DFT results

Formula  Space group  System  Functional  Remark  Mean atomic volume [Å3/atom]  experiment
AcAgTeO6  #149  -  LAK  -  15  -
vanadium chromium aluminum carbide (V3CrAl2C2)  #156  -  GGA-PBEsol  -  12  -
ordered Sn0.6Si0.4  #74  -  GGA-PBEsol  -  28  -
MgTaRh2 intermetallic  #225  -  r²SCAN  -  15  -
PdTe  F-43m  -  r²SCAN  -  27  PdTe (P63/mmc): volume = 21.17 Å³/atom (diffraction)
tungsten sulfide tetrabromide  #2  -  r²SCAN+D3(BJ)  -  29  WSBr4 (P21/c): volume = 29.21 Å³/atom (diffraction)
C2H6Mg  P21/c  -  rVV10  -  9  -
PbSbSe2I  #12  at 6 gigapascals  r²SCAN  -  29  -
hafnium zirconium nickel antimonide (Hf3Zr3NiSb2)  #189  -  PET-OMat-S (machine-learned potential)  -  21  -
BaCaRu2O6  Pmn21  at 2.5 GPa  r²SCAN  -  12  -
C12H4Cl4S4  #14  at 2 gigapascals  rVV10  -  13  C12H4Cl4S4 (P21/c) at ambient pressure: volume = 14.94 Å³/atom (123 K, diffraction)
strontium dysprosium bismuth oxide (Sr2DyBiO6)  #225  at 4 gigapascals  MACE-MPA-0 (machine-learned potential)  -  15  -
TlOBr  #59  -  rev-vdW-DF2  -  23  -
chromium niobium hafnium nitride (Cr3NbHf2N6)  #156  -  SevenNet-0 (machine-learned potential)  -  10  -
hcp aluminium  #194  [0001] axis strained uniaxially by -0.8%  HSE  doubtful: the k-mesh, or the interpolation on it, may be too coarse  16  unstrained Al (Fm-3m): volume = 16.41 Å³/atom (diffraction)
trilithium nitride  #221  -  WC  -  15  Li3N (P6/mmm): volume = 11.36 Å³/atom (diffraction)